rVV10 run on carbonyl sulfide (COS) in #160, at 3 GPa (remark: without LO-TO splitting) finished: highest-frequency Γ mode without LO–TO splitting = 1958 cm-1; vs expt.: COS (R3m): highest zone-centre phonon = 2004 cm⁻¹ (film, 65 K, infrared transmission at normal incidence)
DFT-PBEsol run on RbNaLiNiO2 in #119 (remark: without LO-TO splitting) finished: highest-frequency Γ mode without LO–TO splitting = 656 cm-1
hybrid DFT (HSE06) run on HfRuGe in P-6m2 (remark: without LO-TO splitting) finished: highest-frequency Γ mode without LO–TO splitting = 255 cm-1
Stillinger-Weber (force field) run on ordered CdSe0.2Te0.8 in #119 (remark: without LO-TO splitting) finished: highest-frequency Γ mode without LO–TO splitting = 237 cm-1
MACE-MPA-0 (machine-learned potential) run on V2Ta5 in #139 (remark: without LO-TO splitting) finished: highest-frequency Γ mode without LO–TO splitting = 196 cm-1
EAM (force field) run on Fe6CoAl in #123 (remark: without LO-TO splitting) finished: highest-frequency Γ mode without LO–TO splitting = 348 cm-1
MACE-MPA-0 (machine-learned potential) run on Cs2TaOI5 in #107 (remark: without LO-TO splitting) finished: highest-frequency Γ mode without LO–TO splitting = 954 cm-1
DFT-PBEsol run on Pb2Pt2SSe3 in #99 (remark: without LO-TO splitting) finished: highest-frequency Γ mode without LO–TO splitting = 325 cm-1
DFT-PBEsol run on Nb8Ni3Pd in #12 (remark: without LO-TO splitting) finished: highest-frequency Γ mode without LO–TO splitting = 259 cm-1
PET-OMat-S (machine-learned potential) run on CoNi4Cu3 in #65 (remark: without LO-TO splitting) finished: highest-frequency Γ mode without LO–TO splitting = 278 cm-1
DFT-PBEsol run on Mn2FeGe in #123 (remark: without LO-TO splitting) finished: highest-frequency Γ mode without LO–TO splitting = 321 cm-1
PET-OMat-S+D3(BJ) (machine-learned potential) run on half-Heusler YNiBi, +2% biaxial strain in the (001) plane (remark: without LO-TO splitting) finished: highest-frequency Γ mode without LO–TO splitting = 182 cm-1